Simulation summary

We ran GGA-PBEsol on Rb3KPo2 (#115) and found that its hole effective mass (harmonic mean over directions) is 2.075 mₑ, its arithmetic mean of the Voigt and Reuss shear moduli is 5.24 GPa, its isotropic Young's modulus in the Voigt–Reuss–Hill (VRH) scheme is 13.69 GPa, its ω_max(Γ) of the simulation cell is 101.3 cm-1, its mixing enthalpy with respect to Fm-3m K2Po and Fm-3m Rb2Po is 3.552 meV per atom and its Poisson's ratio (Hill) is 0.306.
When BaHgGa2Al (#119) is calculated with DFT-LDA, the volume is 22 Å^3/atom.
We ran r2SCAN meta-GGA on TlLaSTe (#160) and found that its hole effective mass (harmonic mean over directions) is 0.366 mₑ.
We ran r2SCAN meta-GGA on CsHI2 (#140) and found that its static relative permittivity is 8.
When Ga3In2As4Sb (#8) is calculated with r2SCAN meta-GGA, the average In-site bond length (4 nearest neighbors) is 2.671 Å.
We ran CHGNet 0.3.0 (machine-learned potential) on tetragonal AgInS2 (under +4.5% shear between [100] and [001]) (remark: without LO-TO splitting) and found that its highest phonon wavenumber at q = 0 (without LO–TO splitting) is 238 cm-1.
When Cs5HBr4 (#87) is calculated with r2SCAN meta-GGA, the calculated VBM–CBM gap is 3.4 eV.
Experimentally, Y2Si2O7 (C2/m) has a = 6.873, b = 8.97, c = 4.718 Å (298 K, on the paper's own axes) and a density of 4.05 g/cm³ (keiviite, monoclinic, thortveitite group). When beta-Y2Si2O7 (C2/m) is calculated with r2SCAN meta-GGA, the lattice constant a is 6.882 Å, the b-axis length is 8.993 Å, the lattice parameter c is 4.736 Å, the mass density is 4.004 g cm⁻³, the mean nearest-neighbour distance is 1.741 Å and the lattice parameter β (conventional cell) is 101.8 deg.
When K5AuBr4 (#12) is calculated with GGA-PBEsol, the volume is 35 Å^3/atom.
When InAl4NAs4 (#44) is calculated with MS-B86bl, the hole effective mass (harmonic mean over directions) is 0.229 mₑ.
When EuCo2Ge2 (#139) is calculated with PBEsol+U, the average DOS within approximately ±0.2 eV of the Fermi level is 0.524 states/eV per atom, the near-EF spin polarization is 16.79 % and the largest on-site spin moment is 6.698 μ_B.
We ran GGA-PBEsol on YRhCuZn (#216) (remark: without LO-TO splitting) and found that its highest phonon wavenumber at q = 0 (without LO–TO splitting) is 197 cm-1.
We ran rVV10 on Ag2Ga2S3Te (#156) and found that its formation energy from the elements is -0.1 eV/atom.
We ran DFT-LDA on BaCdAu2Zn (#22) (remark: doubtful: it includes the strain energy of another functional's geometry) and found that its formation energy from the elements is -0.4 eV/atom.
When Sc3As2S (#71) ((100) in-plane biaxial strain of -3%, no out-of-plane cell relaxation) is calculated with DFT-LDA, the energy relative to the unstrained structure is 28.15 meV per atom and the average in-plane stress (tensile positive) is -8.754 GPa.
We ran r2SCAN meta-GGA on Na2In2TeSe3 (#5) and found that its lowest zone-center optical phonon frequency (negative if imaginary) is 46.65 cm-1.